Computed values

Pb3SnSe2Te2 (P4/mmm), under uniaxial strain of +0.75% in the [110] direction by PBEsol → volume 30.6 Å³/atom
RbZnCoH6 (P312) by r²SCAN → volume 11.3 Å³/atom
BaMgSeSO8 (R3), at a pressure of 7.5 GPa by CHGNet 0.3.0 (machine-learned potential) → volume 12.3 Å³/atom
TiZnAl (P6_3/mmc) by PET-OMat-S (machine-learned potential) → volume 15.6 Å³/atom
ordered Sn1.5Si1.5C4 (R3m), at a pressure of 6 GPa by PET-MAD-S 1.6 (machine-learned potential) → volume 11.8 Å³/atom
Hf4NiPd7Pb4 (P-43m) by PBEsol → volume 17.8 Å³/atom
cubic CsPbCl3 (Pm-3m), biaxially strained by +0.5% in the (001) plane by r²SCAN → volume 36.7 Å³/atom; vs measured: unstrained CsPbCl3 (Pm-3m): volume 35.22 Å³/atom (diffraction)
MgGeS2 (P4/mmm) by SCAN+rVV10 → volume 18.4 Å³/atom
A15 V3Co by PET-OMAD-S (machine-learned potential) → volume 12.1 Å³/atom
CaO2 (C2/c) by r²SCAN → volume 12.4 Å³/atom
BaPbSn2O6 (P4/mmm) by MACE-MPA-0 (machine-learned potential) → volume 14.3 Å³/atom
ScAl5B2N8 (P3m1) by HSE06 → volume 9.8 Å³/atom